First-principles data

Li2PbMgAsPO8 [P3] by MACE-MPA-0 (machine-learned potential) => lowest optical phonon at the zone centre (negative if imaginary) -55.07 cm⁻¹
cubic perovskite cesium calcium fluoride [Pm-3m], biaxial ε∥ = +2%, (001) plane by PBE => mean electron mass 0.46 m_e
PdAu3 [I4/mmm], +1.5% axial strain in the [001] direction by PET-OMat-S (machine-learned potential) => volume 17 Å³/atom
PdAuAg2 [Pmm2] by PBEsol (remark: without LO-TO splitting) => top optical phonon 188 cm-1
Ag6Cu6Sn3Sb [Pmm2], biaxial ε∥ = -4.5%, (001) plane by LDA (remark: doubtful) => density of states within about 0.4 eV of the Fermi level 0.248 states/eV per atom
cadmium sulfide (CdS) [P3m1], biaxial ε∥ = -1.5%, (0001) plane by r2SCAN => lattice constant a 4.099 Å, lattice constant c 34.42 Å, density 4.789 g/cm³, mean distance to the nearest neighbour 2.533 Å, shortest distance from S to its first shell of neighbours 2.533 Å, longest distance from S to its first shell of neighbours 2.538 Å; vs expt.: unstrained CdS (greenockite, hexagonal, P63mc): density = 4.82 g/cm³
Mn6ZnGeC2 [P4/mmm] by SevenNet-l3i5 (machine-learned potential) => energy of formation -0.1 eV/atom
HgZnSn2O6 [R3], +1.2% biaxial strain in the (0001) plane by HSE06@PBE => computed band gap 1.9 eV
alpha-tin [Fd-3m] by PET-OMAD-S (machine-learned potential) => volume 35 Å³/atom; vs expt.: volume = 34.19 Å³/atom (diffraction)
WNbP2Br2 [P-6m2] by rev-vdW-DF2 => volume 19 Å³/atom
YSiGeTaO8 [I-4m2] by SevenNet-0 (machine-learned potential) => elastic constant C44 49.72 GPa, Poisson's ratio (Hill average) 0.334, longitudinal speed of sound in a polycrystal 6.840 km/s, transverse speed of sound in a polycrystal 3.419 km/s, elastic Debye temperature 501.0 K
In4GaAl2P7 [R3m], at 1 GPa by PET-OMAD-S (machine-learned potential) => volume 23 Å³/atom
MoFe3Ge4 [R3] by MACE-MPA-0 (machine-learned potential) => volume 14 Å³/atom
WNbCSi [R3m] by r2SCAN => density 9.640 g/cm³, mean distance to the nearest neighbour 2.270 Å, lattice constant a 3.129 Å, lattice constant c 19.31 Å, mean distance from the Nb site to its 3 nearest neighbours 2.179 Å
La2Ni2In [P4/mbm], under +4.5% shear between [110] and [001] by LAK => density of states within about 0.2 eV of the Fermi level 0.670 states/eV per atom
Pb2SiC [P-6m2] by r2SCAN+rVV10 => density 6.823 g/cm³, mean distance to the nearest neighbour 2.408 Å, lattice constant a 4.170 Å, mean distance from the Pb site to its 3 nearest neighbours 2.408 Å
HfZrTi2Si4 [Pmmm], 12 GPa by r2SCAN => lattice constant a 3.689 Å, lattice constant b 4.211 Å, lattice constant c 7.622 Å, density 6.701 g/cm³, mean distance to the nearest neighbour 2.647 Å, shortest distance from Hf to its first shell of neighbours 2.643 Å
ordered GaSe0.5S0.5 [P63mc], biaxial ε∥ = -0.75%, (0001) plane by revPBE+D3 => hole mass (harmonic mean over directions) 0.334 m_e, energy relative to the unstrained cell 1.126 meV/atom, mean in-plane stress, positive in tension -0.915 GPa
ordered Sn0.1Ge0.9 [Imm2], 2 GPa by PBEsol (remark: doubtful) => density of states within about 0.2 eV of the Fermi level 0.022 states/eV per atom
LiGa3 [Pm-3m] by LDA (VWN) => density of states within about 0.2 eV of the Fermi level 0.351 states/eV per atom
Cd3Hg3Be5ZnS12 [P31m], biaxial ε∥ = -3%, (0001) plane by r2SCAN => lattice constant a 6.359 Å, lattice constant c 13.20 Å, density 5.152 g/cm³, mean distance to the nearest neighbour 2.256 Å, shortest distance from Hg to its first shell of neighbours 2.463 Å, longest distance from Hg to its first shell of neighbours 2.540 Å
MoReS4 [P-6m2] by rev-vdW-DF2 => volume 18 Å³/atom
iron(II) bromide (FeBr2), ultrathin sheet by LDA => net moment 1.3 μB/atom
Ta3NbC4 [Pmmm] by PET-MAD-S 1.6 (machine-learned potential) => bulk modulus 247 GPa